Calculated properties

Formula & Space group & experiment & Method & Result \\
\hline
Cu₃AlS₄ & I4̄2m, tetragonal & - & r²SCAN & a 5.204 angstrom; lattice constant c 10.56 angstrom; crystal density 4.017 g cm⁻³; mean distance to the closest neighbouring atom 2.263 angstrom \\
C₂H₆N₁₀O₂ & P1̄, triclinic & a = 4.751, b = 5.91, c = 6.702 Å (single crystal, 298 K, single-crystal X-ray diffraction, on the paper's own axes) & HSE06+D3 & a 4.712 angstrom; b-axis lattice constant 6.025 angstrom; lattice constant c 6.803 angstrom; crystal density 1.856 g cm⁻³; mean distance to the closest neighbouring atom 1.208 angstrom; shortest O–X distance (X in the first shell) 1.303 angstrom \\